Calculated properties

Calculations on CuGaSiO4 [C2/m] with HSE06 hybrid DFT yield a calculated VBM–CBM gap of 1.51 eV.
Calculations on WMoSTe3 [Imm2] (-3% biaxial strain in the (010) plane) with r²SCAN0 yield a calculated VBM–CBM gap of 1.51 eV.
Calculations on ordered In0.75Ga0.25P [No. 156] (+1% uniaxial strain parallel to [1-100]) with HSE06@PBE yield a calculated VBM–CBM gap of 1.04 eV. In experiments on In0.75Ga0.25P (P63mc), the band gap is 1.6 eV (nanostructure, 10 K, photoluminescence assigned to band-to-band emission).
Calculations on rock-salt RbH [No. 225] (biaxially strained by -1% in the (001) plane) with HSE06 hybrid DFT yield a calculated VBM–CBM gap of 3.91 eV. Experiment gives unstrained RbH (Fm-3m) a band gap of 4.91 eV (powder, optical transmission).
Calculations on ordered Ge0.5Si0.5O2 [No. 150] with HSE03 yield a calculated VBM–CBM gap of 5.25 eV.
Calculations on YNbO4 [No. 13] (starting from the P2/c structure) with WC yield a calculated VBM–CBM gap of 3.40 eV. Measurements on YNbO4 (C2/c) find a band gap of 4.1 eV (powder, absorption edge and luminescence excitation).
With GW (G₀W₀@PBE), we obtain for zinc-blende ZnSe [F-43m] (-2% biaxial strain in the (001) plane) a calculated VBM–CBM gap of 2.38 eV. In experiments on unstrained ZnSe (F-43m), the band gap is 2.7 eV (bulk).
Calculations on ordered Mg0.5Cd0.5Se [No. 186] with HSE06@PBE yield a calculated VBM–CBM gap of 2.07 eV.